compound, space group, case, method, result, expt.
Ga8Se5S3, P3m1, at 2 GPa, HSE06+D3, lattice constant a 3.655 Å; lattice constant c 30.87 Å; density 4.875 g/cm³; mean distance to the nearest neighbour 2.392 Å; shortest distance from Ga to its first shell of neighbours 2.342 Å; longest distance from Ga to its first shell of neighbours 2.437 Å, -
MnSO4, Cmcm, -, r2SCAN, lattice constant a 5.286 Å; lattice constant b 8.059 Å; lattice constant c 6.796 Å; density 3.464 g/cm³; mean distance to the nearest neighbour 1.580 Å; shortest distance from O to its first shell of neighbours 1.462 Å, "a = 5.267, b = 8.046, c = 6.848 Å (diffraction, on the paper's own axes), density 3.46 g/cm³ (α, X-ray density, from lattice constants)"
iron nickel boride Fe2NiB, #82, under uniaxial strain of -0.5% in the [001] direction, r2SCAN, lattice constant a 8.552 Å; lattice constant c 4.212 Å; density 7.813 g/cm³; mean distance to the nearest neighbour 2.129 Å; shortest distance from B to its first shell of neighbours 2.111 Å; longest distance from B to its first shell of neighbours 2.234 Å, -
tantalum molybdenum selenide TaMo2Se6, #8, -, r²SCAN+D3(BJ), lattice constant a 17.49 Å; lattice constant b 3.365 Å; lattice constant c 6.662 Å; density 7.504 g/cm³; mean distance to the nearest neighbour 2.537 Å; β of the conventional cell 107.1 °, -
SnGeSTe, #6, under uniaxial strain of +1.5% in the [010] direction, r²SCAN+rVV10, lattice constant a 4.638 Å; lattice constant b 4.085 Å; lattice constant c 11.24 Å; density 5.473 g/cm³; mean distance to the nearest neighbour 2.633 Å; shortest distance from Te to its first shell of neighbours 2.739 Å, -
intermetallic TiTa6Nb2, #164, -, r2SCAN, lattice constant a 4.650 Å; lattice constant c 8.624 Å; density 13.56 g/cm³; mean distance to the nearest neighbour 2.826 Å, -
W2Co2NiRh, C2, -, r2SCAN, lattice constant a 4.483 Å; lattice constant b 7.923 Å; lattice constant c 4.478 Å; density 14.16 g/cm³; mean distance to the nearest neighbour 2.572 Å; β of the conventional cell 107.4 °, -
lanthanum bismuth sulfide LaBiS, #129, -, r2SCAN, lattice constant a 4.297 Å; lattice constant c 9.148 Å; density 7.469 g/cm³; mean distance to the nearest neighbour 2.928 Å; shortest distance from Bi to its first shell of neighbours 3.039 Å; longest distance from Bi to its first shell of neighbours 3.039 Å, -
indium gallium arsenide In3GaAs4, #139, -, r2SCAN, lattice constant a 5.617 Å; lattice constant c 11.20 Å; density 6.712 g/cm³; mean distance to the nearest neighbour 2.744 Å; shortest distance from Ga to its first shell of neighbours 2.649 Å; longest distance from Ga to its first shell of neighbours 2.808 Å, -
In5P2Sb3, Immm, -, r2SCAN, lattice constant a 3.999 Å; lattice constant b 5.839 Å; lattice constant c 21.60 Å; density 6.593 g/cm³; mean distance to the nearest neighbour 2.830 Å, -
Sc5As4Se, #87, -, r2SCAN, lattice constant a 8.661 Å; lattice constant c 5.479 Å; density 4.876 g/cm³; mean distance to the nearest neighbour 2.705 Å, -
C16H11ClO, #1, (001)-plane biaxial strain: -0.5%, r²SCAN+D3(BJ), lattice constant a 3.802 Å; lattice constant b 6.400 Å; lattice constant c 12.14 Å; density 1.480 g/cm³; mean distance to the nearest neighbour 1.168 Å; shortest distance from Cl to its first shell of neighbours 1.735 Å, "C16H11ClO (P1): a = 3.865, b = 6.523, c = 12.17 Å (single crystal, 100 K, single-crystal X-ray diffraction, on the paper's own axes)"